hcp Ag (No. 194) by SCAN -> volume 17.2 Å3/atom [lab value: volume 17.81 Å³/atom (diffraction)]
intermetallic Ni2CuZn3 (No. 123), +2% equibiaxial strain in (110), other strain components zero by PBEsol -> density of states N(E) averaged over approximately EF ± 0.2 eV 0.364 states/eV per atom, E(ε) − E(0) 9.212 meV per atom, average in-plane stress (σxx + σyy)/2 (tensile > 0) 6.162 GPa
gold iodide (AuI) (No. 138), under biaxial strain of +4.5% in the (001) plane by PET-OMat-S+D3(BJ) (machine-learned potential) -> E(ε) − E(0) 5.882 meV per atom, average in-plane stress (σxx + σyy)/2 (tensile > 0) 0.587 GPa
double perovskite TiLa2MgO6, under biaxial strain of +3% in the (001) plane by PET-MAD-S 1.6 (machine-learned potential) -> E(ε) − E(0) 17.88 meV per atom, average in-plane stress (σxx + σyy)/2 (tensile > 0) 7.591 GPa
Sn2Rb2Cl3I3 (No. 47), 2 GPa by PBE -> longest Rb bond length in the first coordination shell 4.856 angstrom, (V − V0)/V0 -8.568 %
ZrGeO4 (No. 119) by rigid-ion Morse (force field) (remark: doubtful: it relaxed to a cell whose proportions differ from the given one's by over 8%) -> isotropic shear modulus μ (Hill approximation) 82.69 GPa, polycrystalline Young's modulus (Hill) 220.1 GPa, C11 437.3 GPa, C12 125.3 GPa, C13 143.6 GPa, C33 285.5 GPa
Si2GeN4 (P21/m) by GFN1-xTB (tight binding) -> effective mass of electrons 0.98 m_0
Na2SO (No. 157) by PBE -> E_form -1.02 eV atom⁻¹
gallium scandium aluminum oxide (Ga2ScAlO6) (No. 1), under biaxial strain of +1% in the (100) plane by PBE0+D3(BJ)-ATM -> theoretical band gap 5.55 eV
lutetium ruthenium boride (LuRuB) (No. 189), under biaxial strain of -1% in the (0001) plane by PET-OMAD-S (machine-learned potential) -> volume 13.5 Å3/atom
ZnHgSSe (No. 156), under biaxial strain of +1% in the (11-20) plane by vdW-DF-C09 -> theoretical band gap 0.00 eV
mercury cadmium sulfide (HgCdS2) (No. 123) by PET-OMAD-S (machine-learned potential) -> volume 20.0 Å3/atom
Mg2SSe (P3m1) by PBEsol -> theoretical minimum vertical band gap 2.768 eV
sodium lanthanum titanium oxide (NaLaTi2O6) (No. 123), +3.6% shear deformation between [100] and [001] by PBE -> mean distance to the closest neighbouring atom 2.092 angstrom, minimum distance from Ti to its nearest neighbors 1.894 angstrom, longest Ti bond length in the first coordination shell 2.042 angstrom
HfSi2O6 (No. 21) by PET-OMat-S+D3(BJ) (machine-learned potential) -> volume 17.0 Å3/atom
cadmium antimonide (CdSb) (No. 225) by LDA -> volume 24.9 Å3/atom [lab value: CdSb (Pbca): volume 28.46 Å³/atom (diffraction)]